Simulation summary

DFT (r2SCAN) run on ZnRu2Ge (space group P4/mmm, No. 123) finished: computed band gap Eg = 0.00 eV
DFT-PBEsol run on CoNi2Al3 (space group P-3m1), (10-10) surface, 7.0 Å film finished: surface formation energy = 2.21 J m⁻²
PBE+D3(BJ) run on 2H-tin disulfide (space group P-3m1, No. 164) finished: unit-cell parameter a = 3.669 Å, c = 5.806 Å, mass density = 4.484 g/cm3, average nearest-neighbor distance ⟨dNN⟩ = 2.583 Å, average interlayer spacing = 5.806 Å; vs observed: a = 3.67 Å (CdI2-type layered, single crystal, HRTEM), density 4.5 g/cm³ (288 to 298 K)
DFT-PBEsol run on NiCoFe (space group Imm2, No. 44), (010)-oriented surface, 3.5 Å slab finished: average nearest-neighbor distance ⟨dNN⟩ = 2.382 Å, slab thickness d between the centres of the outermost atoms = 1.660 Å, minimum interatomic distance = 2.378 Å